First-principles data

Q: What does HSE06 give for strontium tetraborate (SrB$_{4}$O$_{7}$) [Pmn2$_{1}$, no. 31]?
A: The calculated least direct gap is 9.66 eV.

Task: estimate the HSE06 result for manganese trichloride (MnCl$_{3}$) [R3, no. 146].
Answer: calculated least direct gap 1.55 eV

Q: What does HSE06 give for the silver scandium sulfide AgScS$_{2}$ [R$\bar{3}$m, no. 166]?
A: The calculated least direct gap is 2.99 eV and the density is 4.60 g/cm³.

Task: estimate the HSE06 result for Cs2CeI6 [Fm-3m].
Answer: calculated least direct gap 1.84 eV

Q: What does HSE06 give for Sr3SnBr4F4 [P4mm]?
A: The calculated least direct gap is 4.31 eV.

Q: What does HSE06 give for TlReO4 [I41/amd]?
A: The calculated least direct gap is 4.31 eV.

Task: estimate the HSE06 result for Cs$_{2}$KO$_{4}$Rb [P$\bar{6}$m2, no. 187].
Answer: calculated least direct gap 3.47 eV

Task: estimate the HSE06 result for the rubidium palladium sulfide Rb$_{2}$Pd$_{3}$S$_{4}$ [Fmmm, no. 69].
Answer: calculated least direct gap 2.28 eV

Task: estimate the HSE06 result for the lithium silver bismuth selenide Li$_{2}$AgBiSe$_{3}$ [Cc, no. 9].
Answer: calculated least direct gap 2.71 eV

Q: What does r2SCAN+rVV10 give for thallium(I) fluoride (TlF) [Fm$\bar{3}$m, no. 225]?
A: The calculated least direct gap is 2.21 eV.

Task: estimate the HSE06 result for B$_{2}$CsO$_{6}$Pa [Pmn2$_{1}$, no. 31].
Answer: calculated least direct gap 5.39 eV and calculated band gap with spin-orbit coupling 4.85 eV

Task: estimate the r2SCAN+rVV10 result for HIO [Pnma, no. 62].
Answer: calculated least direct gap 1.02 eV

Q: What does HSE06 give for Ba$_{2}$FN [I4$_{1}$/amd, no. 141]?
A: The calculated least direct gap is 1.21 eV.

Q: What does HSE06 give for HfPtS$_{2}$Se$_{2}$ [R$\bar{3}$m, no. 166]?
A: The calculated least direct gap is 1.80 eV.

Q: What does HSE06 give for the potassium copper tantalum sulfide KCu$_{2}$TaS$_{4}$ [Ama2, no. 40]?
A: The calculated least direct gap is 3.04 eV.

Q: What does HSE06 give for AlHSe [P3m1]?
A: The calculated least direct gap is 4.26 eV.

Task: estimate the HSE06 result for the cesium copper chloride Cs$_{2}$CuCl$_{7}$ [I4/mmm, no. 139].
Answer: calculated least direct gap 1.77 eV

Task: estimate the r2SCAN result for the sodium lithium radium fluoride NaLiRa$_{2}$F$_{6}$ [P4/mmm, no. 123].
Answer: calculated least direct gap 7.51 eV

Task: estimate the PBEsol result for RbBO2 [Fd-3m].
Answer: calculated least direct gap 6.45 eV

Task: estimate the HSE06+D3 result for orthorhombic cadmium diphosphide.
Answer: calculated least direct gap 2.49 eV, density 4.30 g/cm³ and energy above competing phases -17 meV/atom
In the lab, CdP2 (Pna21) shows a density of 4.19 g/cm³ (α, single crystal, directly measured density). In the lab, CdP2 (P43212) shows a band gap of 2.02 eV (single crystal, 293 K).

Task: estimate the r2SCANh result for lead tellurite (PbTeO$_{3}$) [R3m, no. 160].
Answer: calculated least direct gap 2.67 eV and density 6.39 g/cm³
As measured, PbTeO3 (cubic) has a density of 7.51 g/cm³ (X-ray density).

Task: estimate the HSE06 result for the tungsten manganese antimonide WMnSb [F$\bar{4}$3m, no. 216].
Answer: calculated least direct gap 0.90 eV

Q: What does HSE06 give for the lithium barium indium arsenide LiBaInAs$_{2}$ [P2/m, no. 10]?
A: The calculated least direct gap is 0.75 eV and the density is 5.08 g/cm³.

Q: What does HSE06 give for O1-lithium titanium disulfide?
A: The calculated least direct gap is 1.50 eV.

Q: What does HSE06 give for C$_{4}$Cl$_{2}$Hg$_{2}$N$_{4}$Zn$_{3}$ [Cm, no. 8]?
A: The calculated least direct gap is 3.22 eV.

Task: estimate the HSE06 result for B$_{2}$Ca$_{2}$F$_{2}$La$_{2}$O$_{7}$ [P$\bar{6}$2m, no. 189].
Answer: calculated least direct gap 7.03 eV

Task: estimate the HSE06 result for YOBr3 [Cmc21].
Answer: calculated least direct gap 2.31 eV

Q: What does HSE06 give for the thallium radium niobium oxide TlRa$_{2}$NbO$_{6}$ [Fm$\bar{3}$m, no. 225]?
A: The calculated least direct gap is 3.72 eV, the density is 9.21 g/cm³ and the energy above competing phases is -28 meV/atom.

Task: estimate the HSE06 result for BiBO (BiB$_{3}$O$_{6}$) [C2, no. 5].
Answer: calculated least direct gap 5.95 eV, calculated band gap with spin-orbit coupling 4.79 eV, density 3.53 g/cm³ and energy above competing phases 61 meV/atom
In experiments on BiB3O6 (α, C2), the density is 5.033 g/cm³ (single crystal).

Q: What does HSE06 give for the strontium cadmium tin oxide SrCdSn$_{2}$O$_{6}$ [R3, no. 146]?
A: The calculated least direct gap is 3.43 eV and the density is 6.43 g/cm³.

Task: estimate the HSE06 result for the cesium mercury oxide Cs$_{2}$HgO$_{2}$ [I4/mmm, no. 139].
Answer: calculated least direct gap 3.58 eV

Q: What does r2SCAN give for CaSO4 [P6222]?
A: The calculated least direct gap is 6.54 eV.